DFT results

At the DFT (PBEsol) level, Al1 In1 Zr2 (space group #123) (+0.5% equibiaxial strain in (100)) shows a softest optical mode frequency at q = 0 (negative if unstable) of 100.7 cm-1.
According to r2SCAN meta-GGA, Al2 In1 N3 (space group #119) ([110] axis strained uniaxially by +3%) has a unit-cell parameter a of 3.263 Å, a c lattice constant of 13.61 Å, a volumetric mass density of 4.834 g/cm3, a mean NN distance of 1.952 Å, a shortest bond length from Al to its first coordination sphere of 1.913 Å and a maximum distance from Al to its first-shell neighbors of 1.924 Å.
According to DFT-LDA, Al4 Sb5 Sc1 (space group #82) has a calculated energy gap of 1.13 eV.
According to DFT (PBEsol), Na3GaI4 (space group I4/mmm) has a mean electronic dielectric constant ε∞ of 4.841, a zero-frequency electronic refractive index (directional average) of 2.200 and a double refraction (ne − no) of -0.173.
According to DFT-LDA, Nb1 Se7 Te1 W3 (space group #156) has an electronic density of states near the Fermi level (within about 0.4 eV) of 0.256 states/eV per atom.
According to MACE-MPA-0 (machine-learned potential), Ag1 C1 Ir1 Sr2 (space group #123) has a C44 of 12.40 GPa, a Voigt-Reuss-Hill Poisson ratio ν_VRH of 0.301, a vL (polycrystal) of 3.759 km/s, a transverse sound velocity vt of the polycrystalline aggregate of 2.006 km/s and an elastic-constant Debye temperature TD of 230.6 K.
At the DFT (PBEsol) level, TaMoCuPt (space group Pmmm) shows a formation energy from the elements of -0.19 eV atom⁻¹.
At the DFT (PBEsol) level, Mg1 Pt2 Ta1 (space group #123) (remark: without LO-TO splitting) shows a maximum zone-center phonon frequency (no LO-TO splitting) of 291 cm-1.
At the r2SCAN meta-GGA level, RhIr2Al4 (space group R-3m) (on the lattice of RhCo2Al4) shows a phonon-limited basal-plane resistivity at 300 K of 8.265 μΩ cm, a phonon resistivity ρph parallel to c at T = 300 K of 19.58 μΩ cm, a λe-ph of 0.393 and a 300 K electron mean free path of 12.42 nm.
At the WC level, Ta2TiVC4 (space group Pmm2) shows an electronic density of states near the Fermi level (within about 0.2 eV) of 0.863 states/eV per atom.
According to PET-OMAD-S (machine-learned potential), D022 Pd3In (remark: without LO-TO splitting) has a maximum zone-center phonon frequency (no LO-TO splitting) of 202 cm-1.
According to r2SCAN meta-GGA, PdNiSn (space group P42/mmc) has a volumetric mass density of 9.211 g/cm3, a mean NN distance of 2.556 Å, a unit-cell parameter a of 4.283 Å, a c lattice constant of 5.579 Å and an average of the 10 shortest interatomic distances from the Pd site of 2.791 Å.
According to r2SCAN meta-GGA, Y1 Zn6 Zr1 (space group #187) has a calculated energy gap of 0.00 eV.
According to DFT (PBEsol), C4 Mo2 Ta1 W1 (space group #25) has a formation energy from the elements of -0.24 eV atom⁻¹.
According to HSE06+D3(BJ), Sc1 Te3 Tl1 (space group #36) has a calculated smallest direct gap of 0.524 eV.
At the DFT (PBEsol) level, Ag1 Au2 Ca3 Pt3 Sr3 (space group #5) shows a calculated energy gap of 0.00 eV.
At the r2SCAN meta-GGA level, Nb1 Ti1 V1 W1 (space group #216) (at p = 4.5 GPa) (remark: without LO-TO splitting) shows a maximum zone-center phonon frequency (no LO-TO splitting) of 247 cm-1.
According to SG4, Cs1 Li2 Rb1 S2 (space group #99) (remark: without LO-TO splitting) has a maximum zone-center phonon frequency (no LO-TO splitting) of 388 cm-1.
According to r2SCAN meta-GGA, BaMgCu2 (space group R3m) has a ρλ figure of merit for basal-plane transport of 14.04 10⁻¹⁶ Ω m² and a (ρλ)_c of 25.65 10⁻¹⁶ Ω m².
According to DFT (PBEsol), Ba1 La1 Zn4 (space group #191) (remark: without LO-TO splitting) has a maximum zone-center phonon frequency (no LO-TO splitting) of 158 cm-1.
At the TPSS level, CuC2N3 (copper(I) dicyanamide) (space group #63) (remark: doubtful) shows a harmonic average of the effective mass of holes over crystal directions of 1.067 m₀.
At the DFT-LDA level, inverse Heusler Fe2CoSi (space group F-43m) shows a magnetic moment per atom of 1.23 μ_B/atom. Experiment gives it a saturation moment per atom of 1.22 μB (polycrystal, 5 K, SQUID magnetometry at 5 T).
At the r2SCAN meta-GGA level, B1 cadmium sulphide ([110] axis strained uniaxially by +1%) shows a volume of 20.4 A^3/atom. As measured, unstrained CdS (F-43m) has a volume of 24.81 Å³/atom (diffraction).
At the PET-OMat-S (machine-learned potential) level, Pd5 V1 Zn1 (space group #123) shows a bulk elastic modulus of 135 GPa.